## Al2STe2 (space group Imm2)
LDA results
volume: 27.3 Å³ per atom

## CF5NS2 (space group P-1), +2% biaxial strain in the (100) plane
HSE06+D3 results
volume: 16.0 Å³ per atom
measured: unstrained CF5NS2 (P-1): volume = 15.72 Å³/atom (diffraction)

## Ta2CaKO6 (space group Fm-3m)
MACE-MPA-0 (machine-learned potential) results
volume: 13.0 Å³ per atom

## HgSc2Zr (space group P4/mmm)
PBEsol results
volume: 21.7 Å³ per atom

## NiHfSiAs (space group P4/nmm)
PBEsol results
volume: 15.0 Å³ per atom

## Ni4Fe5Si3 (space group Imm2)
HISS results
volume: 11.4 Å³ per atom

## AlPt2Y (space group P6_3/mmc)
PET-MAD-S 1.6 (machine-learned potential) results
volume: 18.8 Å³ per atom

## Sn2Pd2Y (space group P4/nmm)
PET-OMat-S (machine-learned potential) results
volume: 22.0 Å³ per atom

## B3Al5As3Sb5 (space group R3m)
r²SCAN0+SOC results
volume: 22.5 Å³ per atom

## HfTi2N3 (space group C2/m), +1% biaxial strain in the (010) plane
r2SCAN results
volume: 10.5 Å³ per atom

## PtNb2Si2 (space group Immm)
PET-OMat-S (machine-learned potential) results
volume: 15.6 Å³ per atom

## PdTe2 (space group Pa-3)
r2SCAN results
volume: 24.7 Å³ per atom
measured: PdTe2 (P-3m1): volume = 23.90 Å³/atom (113 K, diffraction)

## Ni8B3C (space group P422), -1.2% biaxial strain in the (110) plane
SevenNet-l3i5 (machine-learned potential) results
volume: 8.6 Å³ per atom

## PbNiLi2O4 (space group P2/m)
PBEsol results
volume: 10.3 Å³ per atom

## HgPb3SSe3 (space group Cm)
HSE06 results
volume: 29.5 Å³ per atom

## Pt3Ni4 (space group Immm), spins ferromagnetic
r2SCAN results
volume: 12.8 Å³ per atom

## C4H4GaI3N2 (space group P-1), -0.8% biaxial strain parallel to (001)
rVV10 results
volume: 19.0 Å³ per atom
measured: unstrained C4H4GaI3N2 (P-1): volume = 19.56 Å³/atom (123 K, diffraction)

## CrMo2WC4 (space group Cm)
PBEsol results
volume: 9.7 Å³ per atom

## Ta2TiNb2C5 (space group R3m)
PBEsol results
volume: 10.8 Å³ per atom

## Sn3Ge3S2Te4 (space group Pm)
MACE-MPA-0 (machine-learned potential) results
volume: 28.8 Å³ per atom

## NbTi2CrN4 (space group Cm), uud state
PBEsol results
volume: 9.4 Å³ per atom

## CaFeBi2O6 (space group R3)
PET-OMat-S (machine-learned potential) results
volume: 14.4 Å³ per atom

## Al5NAs2Sb2 (space group Cm), P = 0.5 GPa
PBEsol results
volume: 22.6 Å³ per atom

## Mn3Zn3Se2Te4 (space group P3m1)
PBEsol results
volume: 27.0 Å³ per atom

## GaWNbC (space group Pm)
r2SCAN results
volume: 13.7 Å³ per atom

## Hg5SeTe4 (space group I-4m2)
SevenNet-l3i5 (machine-learned potential) results
volume: 35.7 Å³ per atom

## Al6Se5S (space group P3m1), P = 1 GPa
rev-vdW-DF2 results
volume: 23.7 Å³ per atom

## AlCr3Mn2S8 (space group R-3m)
r2SCAN results
volume: 18.4 Å³ per atom

## Mo4W3 (space group Fmm2)
EAM (force field) results
volume: 15.8 Å³ per atom

## double perovskite ReCdBa2O6
AM05 results
volume: 14.5 Å³ per atom

## GeC (space group P63/mmc)
GFN1-xTB (tight binding) results
remark: doubtful: it relaxed to a cell whose proportions differ from the given one's by over 8%
volume: 19.2 Å³ per atom

## Ni7Mn (space group P-6m2)
r2SCAN results
volume: 10.9 Å³ per atom